wurtzite boron nitride was studied in WC, where its theoretical lowest direct bandgap equals 8.235 eV. Experimentally, BN (hexagonal (layered), P63/mmc) has a smallest direct gap of 6.42 eV (film, 300 K, photocurrent excitation spectroscopy).
Within r2SCAN, NbPtGa (F-43m, no. 216) is found to have a GH of 73.90 GPa, an E_VRH of 195.3 GPa, a C11 of 250.2 GPa, a C12 of 148.0 GPa and a C44 of 94.60 GPa.
Within HSE06, LuAlSn (P-6m2, no. 187) (remark: without LO-TO splitting) is found to have an ω_max(Γ) of 220 cm-1.
InGa5AlP7 (R3m, no. 160) was studied in r²SCAN0+SOC, where its theoretical energy gap equals 2.72 eV.
Cr6O (P-31m, no. 162) was studied in r2SCAN (remark: without LO-TO splitting), where its ω_max(Γ) equals 575 cm-1.
lithium oxide (P4_2/mnm, no. 136) (-3.6% biaxial strain parallel to (110), zero out-of-plane strain) was studied in PBEsol, where its energy relative to the unstrained structure equals 18.94 meV/atom and its average in-plane stress (tensile positive) equals -8.907 GPa.
Cd4Cu (I4/mmm, no. 139) (constrained to the Au4Cu lattice) was studied in r2SCAN (remark: without LO-TO splitting), where its ω_max(Γ) equals 213 cm-1.
La2ZnGa (Pmm2, no. 25) was studied in r2SCAN, where its density of states within about 0.2 eV of the Fermi energy equals 0.753 states/eV per atom, its average Fermi velocity equals 2.854 10⁵ m/s, its intraband plasma frequency ωp (isotropic average) equals 2.773 eV and its orientation-averaged ρλ product equals 20.86 10⁻¹⁶ Ω m².
Cd4HgS4Se (R3m, no. 160) was studied in LDA, where its cell volume per atom equals 25.1 Å³ per atom.
Within r2SCAN, Cd3ZnSTe3 (R3m, no. 160) ((11-20) biaxial strain, ε = -3%) is found to have a cell volume per atom of 30.0 Å³ per atom.
Cu2SiO3 (Cmc2_1, no. 36) (+1.6% biaxial strain parallel to (100), zero out-of-plane strain) was studied in HSE06+D3(BJ), where its theoretical lowest direct bandgap equals 2.742 eV, its energy relative to the unstrained structure equals 7.225 meV/atom and its average in-plane stress (tensile positive) equals 5.749 GPa.
CaF2-type nickel disilicide ((001) biaxial strain, ε = -1%) was studied in PBEsol, where its density of states within about 0.2 eV of the Fermi energy equals 0.296 states/eV per atom, its average Fermi velocity equals 6.495 10⁵ m/s, its energy relative to the unstrained structure equals 0.930 meV/atom and its average in-plane stress (tensile positive) equals -1.473 GPa.